Calculated properties

## Hf1 O2 [No. 137]
vdW-DF-cx results
volume per atom: 11.0 Å³/atom
lab value: Hf1 O2 (P21/c): volume = 11.53 Å³/atom (diffraction)

## Hf1 N2 Zn1 [No. 166]
LDA results
calculated lowest direct bandgap: 2.560 eV

## Ba1 Ge1 Mn1 [No. 129], (100) in-plane biaxial strain of -1%
r²SCAN results
electronic DOS in a window of about ±0.2 eV centered on the Fermi energy: 0.557 states/eV per atom
spin polarisation near the Fermi level: 4.17 %
maximum local spin moment: 4.144 Bohr magnetons
E(ε) − E(0): 0.993 meV/atom
mean in-plane stress (negative in compression): -0.541 GPa
lab value: unstrained Ba1 Ge1 Mn1 (P4/nmm): ordered moment = 3.7 μB (for Mn, by neutron diffraction)

## Ga1 In1 Pt2 [No. 123]
PBEsol results
electronic DOS in a window of about ±0.2 eV centered on the Fermi energy: 0.408 states/eV per atom
elastic stiffness constant C11: 172.2 GPa
elastic stiffness constant C12: 189.1 GPa
elastic stiffness constant C13: 148.6 GPa
elastic stiffness constant C33: 215.1 GPa
elastic stiffness constant C44: 23.03 GPa

## Ag1 Au1 Cl6 [No. 148]
PBEsol results
lowest zone-center optical phonon frequency (negative if imaginary): 57.27 cm⁻¹

## Cl6 Cs1 Sb1 Zn1 [No. 149]
HSE06 results
calculated lowest direct bandgap: 4.324 eV

## K2Ba2BiSb [P-4m2]
CHGNet 0.3.0+D3(BJ) (machine-learned potential) results
volume per atom: 46.2 Å³/atom

## K1 Li1 O4 Zn3 [No. 8]
r²SCAN+D4 results
mean high-frequency relative permittivity: 3.662
long-wavelength index of refraction (isotropic average): 1.914

## Ag2 Al1 Y3 [No. 164]
LAK results
electronic DOS in a window of about ±0.2 eV centered on the Fermi energy: 0.677 states/eV per atom

## Cu3 Rh1 [No. 65]
LDA results
heat of formation: 0.05 eV per atom

## NaLuBi2O6 [R3]
r²SCAN+D3(BJ)-ATM results
remark: without LO-TO splitting
ω_max(Γ): 555 cm⁻¹

## Bi2 Ge1 O5 [No. 36], (001) in-plane biaxial strain of +2%
r²SCAN results
remark: without LO-TO splitting
ω_max(Γ): 853 cm⁻¹